Calculated properties

MoRuRhPt (Pmmm, No. 47) / HSE06 / density of states within about 0.2 eV of the Fermi energy 0.648 states/eV per atom / mean carrier speed at the Fermi energy 5.091 10⁵ m/s
PtSnTe3S (P3m1, No. 156), -1% uniaxial deformation along [11-20] / rev-vdW-DF2 / density of states within about 0.2 eV of the Fermi energy 0.497 states/eV per atom / strain-induced change in total energy 0.461 meV/atom / uniaxial stress (tension positive) -0.612 GPa
CdNi2Ga (P4/mmm, No. 123) / WC / density of states within about 0.2 eV of the Fermi energy 0.542 states/eV per atom / mean carrier speed at the Fermi energy 5.294 10⁵ m/s
Ti3Pt (Pm-3n, No. 223), applied [001]–[110] shear of +1.5% / TM / density of states within about 0.2 eV of the Fermi energy 1.226 states/eV per atom / strain-induced change in total energy 0.532 meV/atom / shearing stress 0.815 GPa
Ti4CN2O (P2/m, No. 10) / TM / density of states within about 0.2 eV of the Fermi energy 0.375 states/eV per atom
Co2FeSi (Fm-3m), -1.2% uniaxial strain along [001] / HSEsol / density of states within about 0.2 eV of the Fermi energy 0.113 states/eV per atom / spin polarisation of the electronic states near the Fermi level 100 % / maximum local spin moment 3.290 Bohr magnetons / strain-induced change in total energy 1.431 meV/atom / uniaxial stress (tension positive) -3.528 GPa; vs experiment: unstrained Co2FeSi (L2_1 full Heusler, Fm-3m): ordered moment 2.6 μB (for Fe, 300 K, XMCD at L2)
CaIr2SiGe (I4mm) / PBEsol / density of states within about 0.2 eV of the Fermi energy 0.278 states/eV per atom / Voigt–Reuss–Hill shear modulus 85.34 GPa / E_Hill 213.7 GPa / single-crystal elastic constant C11 273.7 GPa / single-crystal elastic constant C12 108.5 GPa / single-crystal elastic constant C13 79.81 GPa
PtAg2 (Cmcm) / LDA / density of states within about 0.2 eV of the Fermi energy 0.313 states/eV per atom
PtV2Si2 (P4/mbm), on the lattice of PtNi2Si2 / LDA (VWN) / density of states within about 0.2 eV of the Fermi energy 0.800 states/eV per atom
Ba2RuRhGe2 (P-4m2, No. 115), +0.5% uniaxial deformation along [100] / HSE06 / density of states within about 0.2 eV of the Fermi energy 0.703 states/eV per atom / strain-induced change in total energy 0.245 meV/atom / uniaxial stress (tension positive) 0.550 GPa
ZrZnSn2 (P4/mmm, No. 123), keeping the ZrZnAl2 lattice / PBEsol / density of states within about 0.2 eV of the Fermi energy 0.455 states/eV per atom / mean carrier speed at the Fermi energy 6.999 10⁵ m/s
Hf2Ti2CN (Cmmm, No. 65) / OFR2 / density of states within about 0.2 eV of the Fermi energy 0.508 states/eV per atom
LaYGaSn (Amm2), on the lattice of LaYGaAl / r2SCAN / density of states within about 0.2 eV of the Fermi energy 0.763 states/eV per atom / mean carrier speed at the Fermi energy 2.892 10⁵ m/s / direction-averaged ωp 2.968 eV / orientationally averaged ρλ figure of merit 20.26 10⁻¹⁶ Ω m²
VRu2Zn (P4/mmm, No. 123), uniaxial ε_[110] = -1.5%, ε⊥ = 0 / SCAN / density of states within about 0.2 eV of the Fermi energy 0.617 states/eV per atom / mean carrier speed at the Fermi energy 3.791 10⁵ m/s
GdYIr3Ga (R3m, No. 160) / PBEsol / density of states within about 0.2 eV of the Fermi energy 0.567 states/eV per atom / spin polarisation of the electronic states near the Fermi level 0.40 % / Voigt–Reuss–Hill shear modulus 67.18 GPa / E_Hill 179.0 GPa / single-crystal elastic constant C11 304.6 GPa / single-crystal elastic constant C12 108.2 GPa
MnFe2Si (Fm-3m, No. 225), +0.75% uniaxial deformation along [001] / MS0 / density of states within about 0.2 eV of the Fermi energy 0.399 states/eV per atom / mean carrier speed at the Fermi energy 1.957 10⁵ m/s / spin polarisation of the electronic states near the Fermi level 100 % / maximum local spin moment 2.472 Bohr magnetons / strain-induced change in total energy -18.93 meV/atom / uniaxial stress (tension positive) -8.865 GPa
MgTaNi2 (P4/mmm, No. 123), keeping the MgTaRh2 lattice / r2SCAN / density of states within about 0.2 eV of the Fermi energy 0.485 states/eV per atom / mean carrier speed at the Fermi energy 4.397 10⁵ m/s
Ba2MgIn3 (Cm, No. 8), under 1.5 GPa / optB88-vdW / density of states within about 0.2 eV of the Fermi energy 0.571 states/eV per atom
MnZnGa (P4/nmm, No. 129) / r2SCAN-L / density of states within about 0.2 eV of the Fermi energy 0.588 states/eV per atom / spin polarisation of the electronic states near the Fermi level -36.50 % / maximum local spin moment 2.838 Bohr magnetons
TiNbNi2Zn2 (P-3m1, No. 164) / HSE06 / density of states within about 0.2 eV of the Fermi energy 0.359 states/eV per atom
Mg3Y4Al (P4/mmm, No. 123) / HSE06 / density of states within about 0.2 eV of the Fermi energy 0.646 states/eV per atom
LaAuAs (P3m1, No. 156) / vdW-DF-C09 / density of states within about 0.2 eV of the Fermi energy 0.629 states/eV per atom / mean carrier speed at the Fermi energy 3.713 10⁵ m/s
WNi3Cd2 (P4/mmm) / WC+SOC / density of states within about 0.2 eV of the Fermi energy 0.578 states/eV per atom
Ca2ZnY (P4mm, No. 99) / TPSS / density of states within about 0.2 eV of the Fermi energy 1.179 states/eV per atom / mean carrier speed at the Fermi energy 1.953 10⁵ m/s